When GaB3N2As2 [Cm, No. 8] is calculated with GFN1-xTB (tight binding) (remark: without LO-TO splitting), the highest Γ-point phonon frequency is 1025 cm⁻¹.
When vacancy-ordered double perovskite Cs2SnCl6 [Fm-3m] is calculated with LDA, the formation enthalpy is -1.9 eV per atom.
When SnPN3 [Amm2, No. 38] is calculated with PET-OMAD-S (machine-learned potential), the cell volume per atom is 14 A^3/atom.
When NiCu8Sb3 [I-4m2, No. 119] (under uniaxial strain of +0.5% in the [001] direction) is calculated with PBEsol, the lattice parameter a is 3.817 Å, the cell parameter along the c axis is 23.06 Å, the calculated density is 9.214 g cm⁻³, the mean nearest-neighbour distance is 2.680 Å, the shortest Sb–X distance (X in the first shell) is 2.649 Å and the maximum distance from Sb to its first-shell neighbors is 2.742 Å.
We ran PET-MAD-S 1.6 (machine-learned potential) on Pb3Mg3S2Se4 [P4mm, No. 99] (remark: without LO-TO splitting) and found that its highest Γ-point phonon frequency is 353 cm⁻¹.
We ran LAK on γ-Si3N4 (under 8 GPa pressure) and found that its theoretical smallest valence-to-conduction band gap at the same k-point is 4.447 eV. Measurements on Si3N4 (c (cubic), Fd-3m) at ambient pressure find a band gap of 4.8 eV.
When LaCeO3 [P3m1] (+2.4% biaxial strain in the (0001) plane) is calculated with PBE0, the largest atomic spin magnetic moment is 0.962 μB.
We ran LDA on CdCl2-type NiCl2 [R-3m] and found that its cell volume per atom is 18 A^3/atom. In the lab, it shows a volume of 20.31 Å³/atom (diffraction).
We ran PBE on trigonal Te and found that its lattice parameter a is 4.490 Å, its cell parameter along the c axis is 5.949 Å, its calculated density is 6.121 g cm⁻³ and its mean nearest-neighbour distance is 2.885 Å. As measured, it has a = 4.456, c = 5.928 Å (293 K, selected value from a critical compilation) and a density of 6.24 g/cm³ (hexagonal-rhombohedral, metallic).
We ran PET-OMat-S (machine-learned potential) on TiCo2Hg [Fm-3m] and found that its bulk elastic modulus is 155 GPa.
When ordered Ba0.5Ca0.5ZrO3 [Imm2, No. 44] (strained +3% in shear between [001] and [010]) is calculated with HSE06@PBE, the theoretical smallest valence-to-conduction band gap at the same k-point is 5.603 eV.
When MgInSe2I [P2/m, No. 10] is calculated with PET-MAD-S 1.6 (machine-learned potential), the cell volume per atom is 29 A^3/atom.
We ran PBEsol on CsInP2S6 [Imm2, No. 44] and found that its effective mass of electrons is 0.75 mₑ.
We ran SevenNet-0 (machine-learned potential) on HfGe4SiN8 [R3m, No. 160] (-0.8% (10-10) biaxial strain) and found that its total energy per atom referenced to zero strain is 1.484 meV atom⁻¹ and its mean biaxial stress (tension positive) is -2.822 GPa.
We ran PBEsol on NbWO5 [Pmc2_1, No. 26] and found that its theoretical band gap E_g is 0.0 eV.
We ran vdW-DF2 on GeHf5N8 [Pm, No. 6] and found that its theoretical smallest valence-to-conduction band gap at the same k-point is 1.248 eV.